Computed values

r²SCAN gives silver selenide [P-3m1, No. 164] a mean atomic volume of 20.6 Å3/atom. Experimentally, Ag2Se (P212121) has a volume of 19.86 Å³/atom (290 K, diffraction). MS-B86bl predicts that In3As2Sb [P-3m1] (-1.2% uniaxial strain along [0001]) has a mean atomic volume of 24.7 Å3/atom. HSE06+D3 predicts that C6H8FNTe2 [P41, No. 76] has a mean atomic volume of 12.1 Å3/atom. HSE predicts that Pd3ZnO6 [Cmmm] has a mean atomic volume of 10.8 Å3/atom. HSE gives antifluorite potassium hexachlororhenate [Fm-3m, No. 225] (uniaxial strain ε = -1.5% along [001]) (remark: not the ground state) a mean atomic volume of 27.6 Å3/atom. When unstrained K2ReCl6 (Fm-3m) is measured, the volume is 26.64 Å³/atom (diffraction). GGA-PBEsol gives CdCr2VO6 [R3] (+1% uniaxial strain along [11-20]) a mean atomic volume of 10.3 Å3/atom. PET-OMat-S (machine-learned potential) gives PtSeO4 [Cmcm] a mean atomic volume of 12.7 Å3/atom. r2SCAN+rVV10 predicts that HfSiC2 [Pmm2, No. 25] has a mean atomic volume of 12.4 Å3/atom. r²SCAN predicts that AgScCs2Cl6 [Fm-3m, No. 225] has a mean atomic volume of 28.7 Å3/atom. HSE predicts that NiRuSc4 [I422, No. 97] (P = 4 GPa) has a mean atomic volume of 18.7 Å3/atom. HSE gives SnAgFrCl2F4 [C2, No. 5] a mean atomic volume of 26.7 Å3/atom. GGA-PBEsol predicts that CdPb4S3Se2 [I4/mmm] has a mean atomic volume of 25.9 Å3/atom.